Simulation summary

Q: What does DFT-r2SCAN give for Ca2BiScO6 in P21/c?
A: The density is 5.56 g/cm³, the energy above competing phases is -25 meV/atom and the cohesive energy is 5.44 eV/atom.

Task: estimate the DFT-r2SCAN result for o-Zr3N4.
Answer: formation energy -1.81 eV/atom

Experiment gives RuSi (P213) a band gap of 0.26 eV (electrical transport).
Task: estimate the DFT-HSE06 result for FeSi-type RuSi in P213.
Answer: calculated least direct gap 0.87 eV and calculated band gap with spin-orbit coupling 0.66 eV

Q: What does DFT-HSE06 give for BaSr4Au2O8 in I4/mmm?
A: The calculated least direct gap is 3.01 eV and the calculated band gap with spin-orbit coupling is 2.96 eV.

Q: What does DFT-PBEsol give for the (611) face of Sc4Sn3 in I-43d?
A: The surface energy is 1.33 J/m2.

Experimentally, Y2O3 (Ia-3) has a density of 5.01 g/cm³ (298 K) and a cohesive energy of 7.21 eV per atom (with the zero-point motion left in, extrapolated to 0 K, from enthalpies of formation and atomisation).
Q: What does DFT-r2SCAN give for cubic Y2O3 in Ia-3 (no spin)?
A: The density is 5.02 g/cm³ and the cohesive energy is 7.22 eV/atom.

Task: estimate the DFT-r2SCAN result for Ba16Zr3Ti12MoO48 in Cm.
Answer: density 6.07 g/cm³, energy above competing phases 4 meV/atom and cohesive energy 6.49 eV/atom

Task: estimate the r2SCAN+rVV10 result for Ti3Pt in Pm-3n (remark: the magnetic order is undecided).
Answer: largest atomic moment 0.41 μB, magnetisation 0.09 T, size of the spin polarisation at Fermi level 3 % and lead of parallel spins over the best other order -9 meV per magnetic atom

Task: estimate the r2SCAN+rVV10 result for Sn2GeO6 in P42/mnm.
Answer: density 6.79 g/cm³, energy above competing phases 27 meV/atom and cohesive energy 5.03 eV/atom

Task: estimate the RPBE result for the (010) face of Y3Ge4 in Cmcm.
Answer: adsorption energy of O by RPBE -1.305 eV

Task: estimate the r2SCAN+rVV10 result for CsNdHgTe3 in Cmcm.
Answer: density 6.25 g/cm³ and energy above competing phases -31 meV/atom

Task: estimate the DFT-r2SCAN result for W2Al in I4/mcm.
Answer: density 14.31 g/cm³, cohesive energy 6.33 eV/atom and states at Fermi level 0.457 per eV per atom

Task: estimate the r2SCAN, against HSE06's band edges result for an interstitial N atom (N_{i}) in ordered In0.5GaAl0.5O3 in C2/c.
Answer: defect's donor level, below the conduction-band bottom 2.16 eV, defect's acceptor level, above the valence-band top 2.33 eV and defect's deepest level, from the nearer band edge 1.68 eV

Task: estimate the a search for hops corrected in HSE06 (with a learned potential, which alone relaxed some or all structures) result for Pb2Ti3O8 in C2/m.
Answer: migration barrier for interstitial Cu along the easiest path, by HSE06 0.941 eV

Task: estimate the DFT-r2SCAN result for Y4C7 in P21/c.
Answer: formation energy -0.45 eV/atom

Q: What does r2SCAN+rVV10 give for a neutral Te vacancy in TlAgTe in Pnma?
A: The change of the net moment by a vacancy is 0.00 μB.

Task: estimate the DFT-r2SCAN result for the neutral O vacancy (VO) in lithium niobate-type MgTiO3 (O-rich).
Answer: formation energy 6.50 eV

Q: What does DFT-r2SCAN give for LaAlGe in I41md?
A: The root-mean-square Fermi velocity is 4.14 10⁵ m/s, the plasma frequency along a is 1.47 eV, the plasma frequency along b is 1.47 eV and the plasma frequency along c is 1.18 eV.

Task: estimate the RPBE result for the (010) face of FeRh6In3 in P21/m.
Answer: adsorption energy of O by RPBE 0.45 eV, adsorption energy of CO by RPBE -1.88 eV and adsorption energy of O less that of CO by RPBE 2.34 eV

Task: estimate the DFT-r2SCAN result for the neutral Cu vacancy (VCu) in CuBeGaSe3 in Cm (Cu-rich).
Answer: formation energy 0.11 eV

Task: estimate the r2SCAN+rVV10 result for the (210) face of CaGaP in Pnma.
Answer: work function 3.57 eV

Q: What does DFT-r2SCAN give for Y20CrSi11 in Amm2?
A: The density is 4.45 g/cm³, the energy above competing phases is 36 meV/atom, the cohesive energy is 4.97 eV/atom and the states at Fermi level is 0.50 per eV per atom.

Task: estimate the DFT-r2SCAN result for the (100) face of NbW7 in P4/mmm (remark: on the NbW3 side of (100), next to Nb and W).
Answer: energy of H2O's fragments side by side in r2SCAN -2.39 eV

Task: estimate the DD-RSH-CAM with spin-orbit coupling result for defect chalcopyrite ZnGa2Te4.
Answer: calculated excess of the least direct gap over the band gap by DD-RSH-CAM 0.24 eV

Q: What does r2SCAN+rVV10 give for the (011) face of KV3O8 in P21/m?
A: The surface energy is 0.45 J/m2.

In the lab, CuGaSe2 (I-42d) shows a volume of 21.76 Å³/atom (293 K, diffraction).
Task: estimate the r2SCAN+rVV10 result for chalcopyrite CuGaSe2 in I-42d.
Answer: volume 21.6 Å³/atom

Task: estimate the DFT-r2SCAN result for the (110) face of ThFe2Co3 in Cmmm (remark: on the Co side of (110), next to Co and Fe).
Answer: energy of H2's fragments side by side in r2SCAN -1.30 eV

Task: estimate the r2SCAN+rVV10 result for Hg8Cd23OsTe32 in P222.
Answer: largest atomic moment 1.00 μB, magnetisation 0.00 T and lead of parallel spins over the best other order -6 meV per magnetic atom

Task: estimate the DFT-r2SCAN result for the (001) face of TaBeGa in C2/m.
Answer: work function 4.77 eV

Q: What does DFT-r2SCAN give for the (311) face of Mg6HfS8 in Fm-3m?
A: The surface energy is 0.82 J/m2.

Q: What does the study of a defect (r2SCAN, along one configuration coordinate) give for N at the O position (NO) in ZnH2C4O4 in C2/c?
A: The defect's Huang-Rhys factor is 12.2 and the room-temperature width of the acceptor's emission band is 0.64 eV.

Q: What does DFT-r2SCAN give for Mn5Fe in Cmmm?
A: The bulk modulus is 81 GPa.